Simulation summary

At the DFT-LDA level, Cd2C in Fm-3m shows a N(E) within ~0.2 eV of E_F of 0.116 states/eV per atom, a shear modulus (VRH average) of 42.50 GPa, a Young's modulus (Voigt–Reuss–Hill average) of 113.2 GPa, a stiffness matrix element C11 of 214.4 GPa, a stiffness matrix element C12 of 60.84 GPa and a stiffness matrix element C44 of 27.96 GPa.
At the DFT (PBE) level, RbCdGeAs2 in P-1 (remark: doubtful) shows a directionally averaged hole effective mass (harmonic mean) of 0.815 m₀.
According to DFT-LDA, Fe5Co2Pt2Pd in P4/mmm has a N(E) within ~0.2 eV of E_F of 1.562 states/eV per atom, a spin polarization ratio near the Fermi energy of -9.91 % and a highest spin magnetic moment among all atomic sites of 2.654 μB.
According to DFT (PBEsol), Ni3In in Pm-3m has a heat of formation of -0.08 eV per atom. As measured, Ni3In (P63/mmc) has a formation enthalpy of -46.93 kJ/mol (298.15 K, experimental value quoted from Schmid).
According to r2SCAN meta-GGA, KSb2 in C2/m has a V/N of 38.9 Å3/atom.
According to DFT (PBE), ordered Sn0.75Si0.25O2 in P2 (+3% uniaxial strain along [100]) has a conduction-band effective mass of 0.20 m₀.
According to GFN1-xTB (tight binding), PtS2 in P-3m1 (-0.8% uniaxial strain along [1-100]) has a lowest optical phonon frequency at Γ (imaginary shown as negative) of 186.6 cm-1.
According to PET-MAD-S 1.6 (machine-learned potential), ordered Mg0.25Cd0.25Hg0.5S in Pmm2 has a bulk modulus K of 57 GPa.